Simulation summary

DFT (PBEsol) predicts that the (100) face of yttrium gallium silicide (Y<sub>3</sub>GaSi<sub>3</sub>) (space group Imm2) (thickness t = 9.7 Å) has a computed band gap of 0.00 eV.

GW (G0W0 from PBE) predicts that SrMgCdSbBi (space group Cm) has a computed band gap of 0.66 eV.

PBEsol+DMFT gives a film, in (100) orientation, of silver nickel oxide (AgNiO<sub>2</sub>) (film thickness ~10 Å, plane indexed on the ordered lattice, S replacing the outermost O atoms) a computed band gap of 0.00 eV.

DFT (LDA) gives the (10-10) surface of Cu5In (space group P-62m) (15.9 Å film) a computed band gap of 0.00 eV.

r2SCAN+rVV10 gives the (10-10) face of Co-Pt-Ni compound Co<sub>3</sub>PtNi<sub>3</sub> (space group P6<sub>3</sub>/m) (thickness t = 11.5 Å) a computed band gap of 0.00 eV.

HSE12s+SOC gives a free-standing 2D crystal of CuAsSe<sub>2</sub> (space group Pnma) (layer count 2) a computed band gap of 0.58 eV.

DFT (r2SCAN) gives the (10-11) surface of Cu7Al6 (space group R-3m) (12.4 Å film) a computed band gap of 0.00 eV.

hybrid DFT (HSE06) gives a film, in (100) orientation, of TaSiP (film thickness ~8 Å, plane indexed on the ordered lattice, Nb replacing the outermost Ta atoms) a computed band gap of 0.00 eV.

HSEsol+SOC gives the Au-Ni-Bi compound AuNiBi<sub>2</sub> (space group P-3m1) a computed band gap of 0.00 eV.

DFT (PBEsol) predicts that the (110) face of V-Cr-Mn compound V<sub>2</sub>CrMn (space group Fm-3m) (thickness t = 6.1 Å) has a computed band gap of 0.00 eV.

hybrid DFT (HSE06) predicts that the (11-20) face of GaCdSbSe (space group R3m) (thickness t = 6.5 Å) has a computed band gap of 1.52 eV.

hybrid DFT (HSE06) predicts that a (001) film of Au3Cu2 (about 13 Å thick ({111} on the underlying tetragonal axes)) has a computed band gap of 0.00 eV.

GW (G0W0 from r2SCAN) gives the (100) face of sodium aluminum selenide (NaAlSe<sub>2</sub>) (space group I4/mcm) (thickness t = 7.5 Å) a computed band gap of 4.83 eV.

DFT (r2SCAN) gives lutetium copper oxide (LuCuO<sub>3</sub>) (space group Pnma) a computed band gap of 0.43 eV.

hybrid DFT (HSE06) predicts that the (100) face of rubidium gold iodide (Rb<sub>3</sub>AuI<sub>2</sub>) (space group I4/mmm) (thickness t = 10.2 Å) has a computed band gap of 3.37 eV.

r2SCAN+SOC predicts that the (001) surface of ScPtAg (space group P4/nmm) (8.7 Å film) has a computed band gap of 0.00 eV.

hybrid DFT (HSE06) gives the (111) surface of EuPd3 (space group Pm-3m) (4.7 Å film) a computed band gap of 0.00 eV.

mBEEF predicts that the (11-20) face of vanadium molybdenum chromium nitride (VMo<sub>2</sub>CrN<sub>4</sub>) (space group P-6m2) (thickness t = 4.1 Å) has a computed band gap of 0.00 eV.

r2SCAN+SOC gives the Pd-Cu compound Pd<sub>3</sub>Cu (space group P6<sub>3</sub>/mmc) a computed band gap of 0.00 eV.

DFT (r2SCAN) predicts that the (100) face of palladium silver oxide (PdAgO<sub>2</sub>) (space group C2/m) (thickness t = 17.2 Å) has a computed band gap of 0.34 eV.

hybrid DFT (HSE06) predicts that ordered In<sub>0.5</sub>Ga<sub>0.5</sub>S (space group P2<sub>1</sub>/m) has a computed band gap of 1.55 eV.

hybrid DFT (HSE06) predicts that the (11-20) surface of SrZnO2 (space group R-3m) (7.6 Å film) has a computed band gap of 3.69 eV. When SrZnO2 (Pnma) is measured, the band gap is 3.95 eV (nanostructure, optical absorption edge).

DFT (PBEsol) predicts that the (110) face of Zr-Rh-Cu-In compound ZrRhCuIn (space group F-43m) (thickness t = 11.3 Å) has a computed band gap of 0.00 eV.

DFT (PBEsol) gives the (11-20) face of hafnium zinc carbide (Hf<sub>2</sub>ZnC) (space group R-3m) (thickness t = 9.7 Å) a computed band gap of 0.00 eV.

GW (G0W0 from PBE) gives BeNa<sub>2</sub>GeCl<sub>6</sub> (space group R3) a computed band gap of 6.22 eV.

MS1 predicts that a free-standing 2D crystal of ordered TaWS<sub>3.5</sub>Se<sub>0.5</sub> (space group Cm) (layer count 2) (remark: doubtful: the gap is so narrow that the bands may be crossed or inverted) has a computed band gap of 0.07 eV.

hybrid DFT (HSE06) gives the (10-10) face of InTeS<sub>2</sub> (space group R-3m) (thickness t = 6.5 Å) a computed band gap of 0.00 eV.

r2SCAN+D4 gives ZnB2C8N8 (space group P-3m1) a computed band gap of 5.97 eV.

DFT (PBEsol) gives the (010) face of ordered CdS<sub>0.6</sub>Se<sub>0.2</sub>Te<sub>0.2</sub> (space group Imm2) (thickness t = 8.5 Å) a computed band gap of 1.05 eV.

hybrid DFT (HSE06) predicts that the (010) face of cesium silver chloride (Cs<sub>2</sub>AgCl<sub>7</sub>) (space group I4/mmm) (thickness t = 11.3 Å) has a computed band gap of 1.76 eV.

PBEsol+DMFT predicts that the (001) surface of V4AgTe8 (space group F-43m) (5.4 Å film) has a computed band gap of 0.00 eV.

DFT (PBEsol) gives the Ho-Pd-Zn compound Ho<sub>2</sub>PdZn (space group P4/mmm) a computed band gap of 0.00 eV.